- SiGe (R-3m), -1.5% biaxial strain in the (0001) plane: B1WC calculated smallest direct gap 1.450 eV
- HfSn2S5Se (P3m1): r2SCAN+D3(BJ) calculated band gap 0.87 eV
- pyrite titania: PET-MAD-S 1.6 (machine-learned potential) volume 9.5 Å³ per atom [expt.: TiO2 (P42/mnm): volume 10.41 Å³/atom (diffraction)]
- Sr2Hf3O8 (C2/m): MACE-MPA-0 (machine-learned potential) formation energy -3.56 eV per atom
- Hf4IrAu (P4/mmm), +3% uniaxial strain along [001]: PBEsol density of states within about 0.2 eV of the Fermi level 0.523 states/eV per atom, uniaxial stress, positive in tension 2.932 GPa
- Pd4Ni (Immm), on the lattice of Rh4Ni: rVV10 density of states within about 0.2 eV of the Fermi level 1.562 states/eV per atom, spin polarisation near the Fermi level -51.20 %, largest spin moment on one atom 0.871 μB
- AlIn3S4 (Pm-3m): PET-OMat-S (machine-learned potential) lowest optical phonon at the zone centre (negative if imaginary) -128.9 cm⁻¹
- Sr2Au2GeSi (P4mm), on the lattice of Sr2Rh2GeSi: r2SCAN calculated band gap 0.00 eV
- Ga3Al3N5As (P3m1): WC density of states within about 0.4 eV of the Fermi level 0.129 states/eV per atom
- Li2ZnSnSe2Te2 (C2): PBEsol formation energy -0.63 eV per atom
- rock salt chromium monocarbide: SOGGA density of states within about 0.2 eV of the Fermi level 1.079 states/eV per atom, mean Fermi velocity 2.803 10⁵ m/s, spin polarisation near the Fermi level 37.74 %, largest spin moment on one atom 0.732 μB
- LiAgPb2Br6 (R3): r2SCAN (remark: without LO-TO splitting) highest zone-center phonon frequency 191 cm⁻¹
- Hf2TaNbGe2 (P-4m2): MS1 volume 18.0 Å³ per atom
- MgGa2GeN4 (Pmm2): LDA hole mass (harmonic mean over directions) 1.230 m_e, shear modulus (Hill average) 94.06 GPa, Young's modulus (Hill average) 239.5 GPa, Poisson's ratio (Hill average) 0.273, longitudinal speed of sound in a polycrystal 7.495 km/s
- L12 TiPd3, -1% biaxial strain in the (001) plane: MEAM (force field) volume 14.8 Å³ per atom [expt.: unstrained TiPd3 (Pm-3m): volume 13.94 Å³/atom (diffraction)]
- LaAg2Al2 (I4/mmm), +1.5% biaxial strain in the (110) plane, other dimensions held: PET-MAD-S 1.6 (machine-learned potential) (remark: doubtful: it relaxed to a cell whose proportions differ from the given one's by over 8%; without LO-TO splitting) highest zone-center phonon frequency 316 cm⁻¹
- BaSrAl2Ga2O8 (P-3), -0.5% biaxial strain in the (0001) plane: r2SCAN lattice constant a 5.297 Å, lattice constant c 8.046 Å, density 4.640 g/cm³, mean distance to the nearest neighbour 1.907 Å, shortest distance from O to its first shell of neighbours 1.742 Å, longest distance from O to its first shell of neighbours 1.839 Å
- Mg3ZnO4 (P4/mmm): r2SCAN volume 9.4 Å³ per atom
- La4Au2Zn3Ag3 (Fmm2): PBEsol (remark: doubtful: the cell and its end members may not have kept one structure) energy of mixing from La2AuAg3 and La2AuZn3 in the Pmm2 structure -19.49 meV/atom
- Zn5Ag3Al4 (Cm): SOGGA (remark: doubtful: the cell and its end members may not have kept one structure) energy of mixing from Ag2Al and Zn2Al in the Cmcm structure -19.25 meV/atom
- Ga5AlNP5 (Cm): r2SCAN0 calculated band gap 1.34 eV
- Hf5Zn (P-62m): PET-MAD-S 1.6 (machine-learned potential) shear modulus (Hill average) 42.70 GPa, Young's modulus (Hill average) 110.8 GPa, elastic constant C11 141.6 GPa, elastic constant C12 69.74 GPa, elastic constant C13 54.33 GPa, elastic constant C33 179.0 GPa
- CaAgZn2 (R3m): HSE06 formation energy -0.19 eV per atom
- MgVCl6 (R-3): PBEsol+U net magnetic moment 0.12 μB per atom